DFT results

HSE06@PBE run on hexagonal InGaSSe [P6̄m2, no. 187], -2% (0001) biaxial strain finished: calculated energy band gap = 1.72 eV
PBE0+D3(BJ)-ATM run on tetragonal KMgScN₂ [P4̄m2, no. 115], uniaxially strained by +2.4% along [001], zero transverse strain finished: calculated energy band gap = 3.10 eV
GGA-PBEsol run on PtBi2 [P31m], -4.5% biaxial strain in the (0001) plane, other dimensions held finished: calculated energy band gap = 0.00 eV [experiment: unstrained PtBi2 (trigonal layered, P31m): band gap 0 eV (metallic, no gap)]
GGA-PBE run on CuAu-I AlGaAs₂ finished: calculated energy band gap = 0.86 eV
GGA-PBE run on rhombohedral TlBiS₂ [R3̄m, no. 166], under 2 GPa finished: calculated energy band gap = 0.33 eV [experiment: TlBiS2 (R-3m) at ambient pressure: band gap 0.4 eV]
revPBE run on tetragonal LaPd₂Ge₂ [I4/mmm, no. 139], sheared by +6.75% between the [100] and [001] axes finished: calculated energy band gap = 0.00 eV [experiment: unstrained LaPd2Ge2 (I4/mmm): band gap 0 eV (a metal, no gap)]
HSE06@PBE run on tetragonal CdZnS₂ [P4̄m2, no. 115], (110) biaxial strain, ε∥ = +1%, ε⊥ = 0 finished: calculated energy band gap = 2.25 eV
HSE06@PBE run on rhombohedral Au₆GaAlF₁₂ [R3̄m, no. 166], under 10 GPa finished: calculated energy band gap = 1.35 eV
HSE06@PBE run on rhombohedral Li₂GeTeO₆ [R3, no. 146] finished: calculated energy band gap = 3.13 eV [experiment: band gap 4.65 eV (powder, diffuse reflectance)]
r²SCAN run on tetragonal perovskite SrSnO₃, -3% (100) biaxial strain finished: calculated energy band gap = 2.83 eV [experiment: unstrained SrSnO3 (Pnma): band gap 4.1 eV]
r²SCAN+rVV10 run on Ge2SbAuTe5 [P3m1], +2% biaxial strain in the (0001) plane, other dimensions held finished: calculated energy band gap = 0.00 eV
r²SCAN run on Ti3MoN2 [C222] finished: calculated energy band gap = 0.00 eV
HSE run on orthorhombic ScNbO₄ [Cmmm, no. 65] finished: calculated energy band gap = 3.48 eV [experiment: ScNbO4 (monoclinic wolframite-type, P2/c): band gap 4.8 eV (powder, UV-vis diffuse reflectance)]
HSE06@PBE run on InGa2AlP4 [Pm] finished: calculated energy band gap = 1.86 eV
rVV10 run on GaAlB2N4 [Cm] finished: calculated energy band gap = 4.07 eV
GW (G₀W₀@PBE) run on rhombohedral In₂GaAlO₆ [R3, no. 146] finished: calculated energy band gap = 3.39 eV